MnFe2Co3 [P4/mmm], -1.2% biaxial strain in the (110) plane | DFT (PBEsol) | V/N 10.9 Å³ per atom
rhombohedral ordered AlAs0.2Sb0.8 [R3m, #160] | r2SCAN meta-GGA | V/N 28.1 Å³ per atom
orthorhombic Cd2Pb2SSe2Te [Amm2, #38] | HSE06 hybrid DFT | V/N 34.6 Å³ per atom
orthorhombic ordered Ba0.75Ca0.25Te [Cmmm, #65], +2% (001) biaxial strain | mBEEF | V/N 42.9 Å³ per atom
orthorhombic intermetallic Sr2AlAu [Amm2, #38] | PET-OMat-S (machine-learned potential) | V/N 32.0 Å³ per atom
rhombohedral cadmium beryllium sulfide (CdBe3S4) [R3m, #160], at p = 0.5 GPa | r2SCAN meta-GGA | V/N 16.7 Å³ per atom
BaMgCu2Al2 [P-3m1] | DFT-LDA | V/N 20.4 Å³ per atom
orthorhombic barium lead sulfide (BaPb2S3) [Immm, #71] | PET-OMat-S (machine-learned potential) | V/N 29.3 Å³ per atom
monoclinic rubidium strontium cadmium sulfide (Rb2SrCd2S4) [C2/m, #12], -2% (001) biaxial strain | r2SCAN+D3(BJ) | V/N 27.4 Å³ per atom
Ca2Ir2ZnSi [P4mm] | PET-MAD-S 1.6 (machine-learned potential) | V/N 20.9 Å³ per atom
VMo [Cmmm] | r2SCAN+D3(BJ)-ATM | V/N 14.3 Å³ per atom
CdSn4Te5 [I4/mmm] | HSE06 hybrid DFT | V/N 31.3 Å³ per atom
tetragonal Ag2HgGeTe4 [I-4, #82], +1.5% (001) biaxial strain | r2SCAN meta-GGA | V/N 32.6 Å³ per atom
orthorhombic Sc4Se3SCl4 [Fmm2, #42] | r2SCAN+rVV10 | V/N 24.2 Å³ per atom
tetragonal cesium cadmium hydride (Cs2CdH4) [I4/mmm, #139] | r2SCAN meta-GGA | V/N 20.5 Å³ per atom
tetragonal intermetallic OsGa3 [P42/mnm, #136], -1.2% (001) biaxial strain | PET-OMat-S (machine-learned potential) | V/N 18.3 Å³ per atom
rhombohedral SnSb2Te4 [R-3m, #166], ε_[1-100] = -1.5%, uniaxial | rVV10 | V/N 33.9 Å³ per atom [measured: unstrained SnSb2Te4 (R-3m): volume 31.94 Å³/atom (diffraction)]
trigonal VTiSiC3 [P3m1, #156], at p = 1.5 GPa | BEEF-vdW | V/N 11.7 Å³ per atom
VSe [P63/mmc], -1.6% biaxial strain in the (0001) plane | DFT (PBEsol) (remark: not the ground state) | V/N 16.4 Å³ per atom [measured: unstrained VSe (P63/mmc): volume 16.59 Å³/atom (diffraction)]
monoclinic titania [C2/m, #12] | r2SCAN meta-GGA | V/N 11.7 Å³ per atom [measured: TiO2 (P42/mnm): volume 10.41 Å³/atom (diffraction)]
orthorhombic B4NAs3 [Amm2, #38] | r2SCAN+D3(BJ) | V/N 11.6 Å³ per atom
Sr3Ca3GeO8 [C2/m] | r2SCAN meta-GGA | V/N 15.4 Å³ per atom
BaCa3Te4 [P4/mmm], at 2 GPa | r2SCAN meta-GGA | V/N 34.0 Å³ per atom
orthorhombic zinc indate [Imma, #74] | PET-OMat-S (machine-learned potential) | V/N 13.2 Å³ per atom
low-cristobalite aluminum orthophosphate | DFT-LDA | V/N 14.1 Å³ per atom [measured: AlPO4 (P3121): volume 12.89 Å³/atom (diffraction)]
orthorhombic ordered Ge0.5Si2.5C [Amm2, #38], at p = 4.5 GPa | TPSS | V/N 14.7 Å³ per atom
c-Zr3N4 [I-43d] | HISS | V/N 10.9 Å³ per atom [measured: volume 10.94 Å³/atom (diffraction)]
HfN2O6F2 [P-3m1] | rVV10 | V/N 11.8 Å³ per atom
monoclinic PbSbO2Br [P21/m, #11] | r2SCAN meta-GGA | V/N 22.9 Å³ per atom
monoclinic bismuth tetroxide [C2/c, #15], ε_[001] = +2%, uniaxial | HSE06 hybrid DFT | V/N 15.0 Å³ per atom [measured: unstrained BiO2 (C2/c): volume 13.98 Å³/atom (diffraction)]
trigonal intermetallic CaScPt2Ga2 [P-3m1, #164] | SCAN+rVV10 | V/N 18.8 Å³ per atom
V3Mo5 [Im-3m] | mBEEF | V/N 14.5 Å³ per atom